How well do first-principles methods describe C4H4N2O3 (P21/c)?

Volume
- calculated, r²SCAN+rVV10: 9.75 Å³/atom
- measured: 10.14 Å³/atom (150 K, diffraction)